Computed values

HSE12s run on MoVS2Se2 [P3m1] finished: magnetization M = 0.17 μB/atom
r²SCAN run on CoPdNi4 [P3m1], -1.2% [11-20] uniaxial strain finished: magnetization M = 0.86 μB/atom
HSE06 run on VMo3Ru4 [P-6m2] finished: magnetization M = 0.19 μB/atom
PBEsol run on Ba2CuNiO4 [C2/m], under biaxial strain of -3% in the (001) plane finished: magnetization M = 0.12 μB/atom
r²SCAN run on LuOsH6 [R-3m] finished: magnetization M = 0.11 μB/atom
HSE03 run on Mn3FeAl4 [P4/mmm], under biaxial strain of -1.5% in the (110) plane (remark: doubtful: it relaxed to a cell whose proportions differ from the given one's by over 8%) finished: magnetization M = 1.62 μB/atom
PBEsol run on Mn2FeSn [P4/mmm] finished: magnetization M = 1.52 μB/atom [lab value: Mn2FeSn (alloy, P63/mmc): saturation moment per atom 1.045 μB (5 K, neutron powder diffraction)]
PBEsol run on FeMn4Ge3 [P4/mmm] finished: magnetization M = 0.91 μB/atom [lab value: Mn0.8Fe0.2Ge0.6 (alloy, P63/mcm): saturation moment per atom 1.312 μB (Sucksmith balance)]
PBEsol run on Fe2CuAl3 [P4/mmm], +1.5% [110] uniaxial strain finished: magnetization M = 0.06 μB/atom
HSE06+D3(BJ) run on Fe2Ta2TeSe5 [Pm] (remark: not the ground state) finished: magnetization M = 0.58 μB/atom
SCAN+rVV10 run on Hf3VCN3 [Pmmm] (remark: doubtful) finished: magnetization M = 0.28 μB/atom
optB86b-vdW run on Ag2FeSnS4 [Fmm2] finished: magnetization M = 0.00 μB/atom
PBEsol+SOC run on Mn4CP [I422] (remark: doubtful: the result may owe much to the strain of another method's geometry) finished: magnetization M = 1.36 μB/atom
M06-2X run on La2Mn2O3Te2 [Immm] finished: magnetization M = 0.00 μB/atom
r²SCAN+rVV10 run on CrMn2Ru [Fm-3m], in the CrMn2Ni lattice (remark: doubtful: a control may not isolate what it is meant to, or may not be quite as described) finished: magnetization M = 2.03 μB/atom
vdW-DF2 run on Pt8Ni2ZnHg [I4/mmm] finished: magnetization M = 0.25 μB/atom
r²SCAN run on Mn2Co3Tl [Cmmm] finished: magnetization M = 1.88 μB/atom
PBEsol run on VWSe2Te2 [P3m1] finished: magnetization M = 0.14 μB/atom
HSE06 run on YCo4Sn [Cmmm] finished: magnetization M = 1.29 μB/atom
HSE06 run on Ca2FeO3 [Immm] (remark: not the ground state) finished: magnetization M = 0.00 μB/atom
r²SCAN run on Nb3FeRh2 [P4/mmm] finished: magnetization M = 0.29 μB/atom
HSE06 run on ZrRhCoAl [F-43m] (remark: not the ground state) finished: magnetization M = 0.25 μB/atom
HSE06 run on Sr2K2NiO2S2 [I4/mmm] finished: magnetization M = 0.22 μB/atom
MGGAC run on FePtNi10 [C2/m] finished: magnetization M = 0.92 μB/atom
vdW-DF-cx run on MgMnNi4Au2N2 [I4/mmm], under biaxial strain of -3% in the (100) plane (remark: not the ground state) finished: magnetization M = 0.35 μB/atom
LDA run on LiRuF6 [P312], under biaxial strain of +2.4% in the (0001) plane finished: magnetization M = 0.38 μB/atom
LAK run on V3S4Se2 [P3m1], on the lattice of Sn3S4Se2 finished: magnetization M = 0.36 μB/atom
r²SCAN+rVV10 run on Ba2LaRuO6 [R-3], under biaxial strain of -1.5% in the (0001) plane (remark: not the ground state) finished: magnetization M = 0.30 μB/atom
rVV10 run on MoI3 [C2/m] finished: magnetization M = 0.00 μB/atom
r²SCAN run on LaCo3Cu2 [P6/mmm] finished: magnetization M = 0.68 μB/atom
optB86b-vdW run on MnGaO3 [P6_3/mmc], in the NiGaO3 lattice finished: magnetization M = 0.80 μB/atom
rSCAN run on VAu [P4/nmm], under an applied pressure of 4 GPa finished: magnetization M = 0.47 μB/atom